formula	space group	system	theory	remark	result	experiment
AgAl	I41/amd	-	PBE	-	cell volume per atom 17.0 Å³ per atom	AgAl (R-3m): volume = 17.18 Å³/atom (diffraction)
Hf3Ge2(100) surface	P4/mbm	10.7 Å thick	PBEsol	-	surface formation energy 2.38 J/m2	-
ZrSiC2(11-20) surface	R3m	4.9 Å thick	PBE+rVV10L	doubtful: it includes the strain energy of another functional's geometry	surface formation energy 1.77 J/m2	-
Bi2RuFeO6	R3	Si on the Bi site (Si_Bi) (site 2 of 2), 1 of 6 replaced	PBE	not the ground state; doubtful	average DOS within approximately ±0.4 eV of the Fermi level 0.607 states/eV per atom; spin polarization P close to the Fermi level -1.88 %; total magnetization of the cell 11.07 μB; largest single-site spin moment (m_max) 3.437 μB	-
BaPbSn2O6	Amm2	neutral Pb-on-Sn antisite (Pb_Sn), 30-atom cell, μi = μi(pure element)	SevenNet-0+D3(BJ) (machine-learned potential)	-	defect formation enthalpy ΔHf 2.83 eV	-
GaAlO3	R-3	Co on the Ga site (Co_Ga), 1 of 8 replaced	PBEsol	-	calculated maximum gap around the Fermi energy 1.508 eV; calculated highest occupied to lowest unoccupied eigenvalue gap 0.000 eV	GaAlO3 (alloy, R-3c): band gap = 6.45 eV (film, XPS energy-loss onset)
ordered Sn0.5Ge0.5S0.75Te0.25	Pm	two-dimensional crystal, 1L	rev-vdW-DF2	-	hole effective mass (harmonic mean over directions) 0.796 m_e	-
2H graphite (carbon)	-	two-dimensional crystal, 5L	rev-vdW-DF2	-	workfunction 4.46 eV	C (graphene monolayer, P63/mmc): work function = 4.4 eV (monolayer, UPS)